Li2InSn in Fm-3m, at 2 GPa / DFT-PBEsol / lowest zone-center optical phonon frequency (negative if imaginary): 89.18 cm^-1
Sn3Si3C4Ge2 in P3m1, -4.5% uniaxial strain along [1-100] / DFT (LDA) / D(E) averaged from about 0.4 eV below to about 0.4 eV above E_F: 0.150 states/eV per atom
hexagonal ScBN2 in #187 / PET-OMat-S (machine-learned potential) / lowest zone-center optical phonon frequency (negative if imaginary): -697.6 cm^-1
rock-salt TiN in Fm-3m / LAK / D(E) averaged from about 0.2 eV below to about 0.2 eV above E_F: 0.418 states/eV per atom / avg. Fermi velocity v_F: 7.224 10⁵ m/s
CaS in Fm-3m, on the lattice of CaSe / DFT-r2SCAN / computed band gap E_g: 3.03 eV [experimental value: unstrained CaS (cubic, Fm-3m): band gap 4.52 eV (single crystal, indirect, optical absorption)]
orthorhombic Al3NPAs in #44 / PET-MAD-S 1.6 (machine-learned potential) / Debye characteristic temperature from elastic data: 551.9 K
hexagonal CaCuP in #194, +0.75% biaxial strain in the (0001) plane / DFT-r2SCAN (remark: doubtful: the gap is so narrow that the bands may be crossed or inverted) / computed band gap E_g: 0.10 eV [experimental value: CaCuP (hexagonal, planar Cu-P sheets, P63/mmc): band gap 0.9 eV (film, optical transmission and reflection)]
cubic K2SeBr6 in #225 / DFT-PBEsol (remark: doubtful) / directional harmonic mean hole mass ⟨1/m_h*⟩⁻¹: 0.959 m0
delta′-Ti2N, +1.5% biaxial strain in the (001) plane / DFT-PBEsol / cell volume per atom: 12.6 Å3/atom [experimental value: unstrained Ti2N (I41/amd): volume 12.58 Å³/atom (diffraction)]
hexagonal HgZn2S3 in #186 / DFT-PBE / conduction-band effective mass: 0.10 m0
tetragonal Cs2MgH2F2 in #139, +1.5% uniaxial strain along [001] / PET-MAD-S 1.6 (machine-learned potential) / strain energy: 0.360 meV atom⁻¹ / uniaxial stress σ (positive in tension): 0.406 GPa
cubic SrZrO3 in #221, at 5 GPa / GW (G0W0@PBE) / computed band gap E_g: 5.06 eV
hexagonal ordered LuIn0.5Ga0.5O3 in #187 / MACE-MPA-0 (machine-learned potential) / bulk modulus K: 158 GPa
rhombohedral Nb2Zr2C3N in #166 / DFT-PBEsol / cell volume per atom: 11.7 Å3/atom
hexagonal Au2HgIn in #187, at 0.5 GPa / DFT-PBE / D(E) averaged from about 0.4 eV below to about 0.4 eV above E_F: 0.374 states/eV per atom
tetragonal Pd2Zn3 in #123 / PET-OMat-S (machine-learned potential) (remark: without LO-TO splitting) / highest-frequency Γ mode without LO–TO splitting: 195 cm^-1